DFT results

Compound  Space group  System  experiment  Method  Remark  Result
CaAuAs  P63/mmc  +1% biaxial strain in the (10-10) plane  -  vdW-DF-cx  -  calculated electronic band gap 0.00 eV
ordered Si0.5Ge0.5  Ama2, no. 40  +1.6% [100] uniaxial strain, lateral dimensions fixed  Si0.5Ge0.5 (diamond-type random alloy, Fd-3m): highest zone-centre phonon 490 cm⁻¹ (film, 300 K, Raman scattering)  PET-MAD-S 1.6 (machine-learned potential)  without LO-TO splitting  highest Γ-point phonon frequency 461 1/cm